formula	space group	system	theory	volume per atom [A^3/atom]	lab value
Y-Cd-Ag compound Y3Cd2Ag	P4/mmm	-	r2SCAN+D3(BJ)+SOC	24.8	-
In3Ga2AsBi4	R3m	-	r²SCAN	33.8	-
In5N2PAs2	R3m	-	HISS	21.8	-
IST	Immm	at 2 GPa	PBEsol	27.5	-
titanium rhodium germanide (TiRhGe)	P-62m	-	r2SCAN-L	15.3	-
CuAgMnSbS4	I-4	-	MACE-MPA-0 (machine-learned potential)	22.6	-
hexagonal titanium diboride	-	-	PET-MAD-S 1.6 (machine-learned potential)	8.5	volume = 8.59 Å³/atom (diffraction)
Nb-V-Al compound NbVAl	Imma	-	MACE-MPA-0 (machine-learned potential)	15.8	-
Cu3Au-type AuAg3	-	-	rVV10	18.3	-
beryllium copper aluminum telluride (Be2CuAlTe4)	I-42m	at 3 GPa	LDA	22.9	-
ScZrN	P-6m2	-	PBEsol	15.5	-
monoclinic aluminum niobate	-	(001) biaxial strain, ε = +2%	PET-MAD-S 1.6+D3(BJ) (machine-learned potential)	12.0	-
molybdenum phosphide (Mo2P3)	P-6m2	(0001) biaxial strain, ε = +2.25%	HISS	15.5	-
KInS	P21/m	-	OFR2	28.7	-
Ti-Au-Zn compound TiAuZn2	P4/mmm	-	MS-PBEl	15.5	-
fcc platinum	-	uniaxial strain ε = +2% along [111]	SCAN+rVV10	14.8	unstrained Pt (Fm-3m): volume = 15.09 Å³/atom (diffraction)